Simulation summary

| formula | symmetry | system | functional | mean atomic volume [Å³/atom] | experimental value |
|---|---|---|---|---|---|
| Cd4OS3 | Pmn21 | - | HSE06 | 23.0 | - |
| Li2HgSiS2Se2 | Fmm2 | - | r2SCAN | 22.3 | - |
| Ti3Ni4 | I4/mmm | - | r2SCAN | 12.9 | Ti3Ni4 (R-3): volume 13.23 Å³/atom (diffraction) |
| NiCu6 | C2/m | -1.5% [010] uniaxial strain | HSE12 | 11.7 | - |